{"compound": "Sc2ZrN2 (11-20)", "space_group": "#166", "system": "8.0 Å thick", "method": "HSEsol", "remark": "doubtful: it includes the strain energy of another functional's geometry", "γ_surf [J/m^2]": 2.28}
{"compound": "La2ScGe2", "space_group": "#127", "method": "r²SCAN", "cell volume per atom [Å^3/atom]": 26.2}
{"compound": "Pt3S2Se2Te2", "space_group": "#156", "system": "As_Se (site 1 of 2), 1 of 8 replaced", "method": "r2SCAN+D3(BJ)", "a-axis length [angstrom]": 3.789, "c-axis lattice parameter [angstrom]": 15.21, "average distance from the impurity site to the 3 nearest atoms [angstrom]": 2.521, "volume change per atom [%]": -1.215}
{"compound": "PtCu5 (001)", "space_group": "#10", "system": "12.5 Å thick", "method": "MEAM (force field)", "γ_surf [J/m^2]": 1.09}
{"compound": "TiV (001)", "space_group": "#129", "system": "19.3 Å thick", "method": "GGA-PBEsol", "E_vac − E_F [eV]": 3.55}
{"compound": "Mg3PtAl3Ge2", "space_group": "P-62m", "system": "Sb substituting for Ge, 1 in 6", "method": "HSE", "ΔE_sub [eV]": -0.03}
{"compound": "FePd2Au", "space_group": "#123", "method": "LDA", "electronic density of states near the Fermi level (within about 0.4 eV) [states/eV per atom]": 0.709, "electron spin polarization in an energy window around E_F [%]": -53.85, "maximum spin magnetic moment on a single atom [μ_B]": 2.965}
{"compound": "Sr2IrCoSi2", "space_group": "#115", "method": "r²SCAN", "electronic density of states near the Fermi level (within about 0.4 eV) [states/eV per atom]": 0.496}
{"compound": "RbNa2Bi (110)", "space_group": "#225", "system": "14.1 Å thick", "method": "HISS", "ionization potential (IP) [eV]": 3.23}
{"compound": "GeBi4Te7", "space_group": "P-3m1", "system": "Sc substituting for Bi (site 2 of 2), 1 in 12", "method": "rVV10", "calculated max. energy gap near E_F [eV]": 0.595, "calculated energy gap between occupied and unoccupied states [eV]": 0.595, "measured": "undoped GeBi4Te7 (P-3m1): band gap 0.21 eV (powder, temperature dependence of resistivity in the intrinsic region)"}
{"compound": "Co2AlSi2", "space_group": "#164", "system": "Pd_Al, 1 of 6 replaced", "method": "HSE", "remark": "doubtful", "ΔE_sub [eV]": 2.08}
{"compound": "La2GaTe", "space_group": "Cmcm", "system": "(001) surface, 13.1 Å film", "method": "r²SCAN", "E_vac − E_F [eV]": 2.71}
{"compound": "magnesium sesquicarbide", "space_group": "#58", "system": "Re_Mg, 1 of 16 replaced", "method": "GGA-PBEsol", "remark": "doubtful", "ΔE_sub [eV]": 3.95}
{"compound": "Sn4AsSeS2", "space_group": "P2/m", "system": "Br substituting for S (site 1 of 2), 1 in 8", "method": "rev-vdW-DF2", "remark": "doubtful: it includes the strain energy of another functional's geometry", "ΔE_sub [eV]": -0.16}
{"compound": "Mn2Ga5", "space_group": "P4/mbm", "method": "GGA-PBEsol", "magnetic moment [μ_B/atom]": 0.58, "measured": "saturation moment per atom 0.3871 μB (magnetisation measurement)"}
{"compound": "Sc4RhInGa2 (11-20)", "space_group": "#166", "system": "11.8 Å thick", "method": "GGA-PBEsol", "γ_surf [J/m^2]": 1.21}
{"compound": "Y2ZnSi", "space_group": "C2/m", "method": "WC", "electronic density of states near the Fermi level (within about 0.4 eV) [states/eV per atom]": 0.542}
{"compound": "WSi5C6", "space_group": "#3", "method": "HSE", "electronic density of states near the Fermi level (within about 0.4 eV) [states/eV per atom]": 0.311}
{"compound": "ZrWMoN2 (010)", "space_group": "#9", "system": "5.2 Å thick", "method": "r²SCAN", "γ_surf [J/m^2]": 2.28}
{"compound": "Sr8Pd5Au", "space_group": "#82", "system": "K_Sr (next to 1 Au and 2 Pd), 1 of 16 replaced", "method": "HSE", "remark": "doubtful", "ΔE_sub [eV]": 0.98}
{"compound": "TiCuAl6", "space_group": "#65", "system": "C_i[0], calculated in a cell of 32 atoms", "method": "LDA", "electronic density of states near the Fermi level (within about 0.4 eV) [states/eV per atom]": 0.423}
{"compound": "MgIrZn2", "space_group": "#139", "system": "Ru_Ir, 1 of 9 replaced", "method": "HSE", "electronic density of states near the Fermi level (within about 0.4 eV) [states/eV per atom]": 0.297}
{"compound": "V2FeS4", "space_group": "#12", "method": "BLYP", "magnetic moment [μ_B/atom]": 0.44}
{"compound": "La2PdO2 (100)", "space_group": "#139", "system": "3.9 Å thick", "method": "HSE", "ionization potential (IP) [eV]": 3.71}
{"compound": "FeCo4Ni4 (001)", "space_group": "#139", "system": "3.5 Å thick", "method": "LDA", "E_vac − E_F [eV]": 4.71}
{"compound": "orthorhombic SiSe2", "space_group": "Ibam", "system": "V substituting for Si, 1 in 12", "method": "r2SCAN+D3(BJ)", "calculated max. energy gap near E_F [eV]": 0.990, "calculated energy gap between occupied and unoccupied states [eV]": 0.990, "measured": "undoped SiSe2 (phase not stated): band gap 2.4 eV"}
{"compound": "TiPdAu2", "space_group": "#59", "method": "PET-OMat-S (machine-learned potential)", "arithmetic mean of the Voigt and Reuss shear moduli [GPa]": 49.11, "Hill-averaged Young's modulus [GPa]": 133.5, "VRH Poisson's ratio": 0.359, "isotropic aggregate V_P [km s⁻¹]": 4.021, "transverse elastic wave velocity in the polycrystal [km s⁻¹]": 1.884, "Debye temperature from elastic constants [K]": 248.3}
{"compound": "YInSe3 (010)", "space_group": "#11", "system": "8.3 Å thick", "method": "BEEF-vdW", "remark": "doubtful: it includes the strain energy of another functional's geometry", "γ_surf [J/m^2]": 0.47}
{"compound": "Fe2Pd3Au", "space_group": "#123", "method": "HSE", "calculated E_gap [eV]": 0.00}
{"compound": "Lu2ScAlO6", "space_group": "#146", "system": "V_Lu[0] (site 1 of 2), calculated in a cell of 40 atoms", "method": "PBEsol+SOC", "cell spin magnetic moment [μ_B]": 2.946, "maximum spin magnetic moment on a single atom [μ_B]": 0.262, "maximum absolute site-resolved orbital moment m_orb [μ_B]": 0.083}
{"compound": "Cs3IrF6", "space_group": "C2/m", "system": "neutral O interstitial, 30-atom cell", "method": "LDA", "cell spin magnetic moment [μ_B]": 1.988}
{"compound": "MnP-type NiSi", "space_group": "Pnma", "system": "(001) surface, 8.3 Å film", "method": "HSEsol", "electronic density of states near the Fermi level (within about 0.2 eV) [states/eV per atom]": 0.302}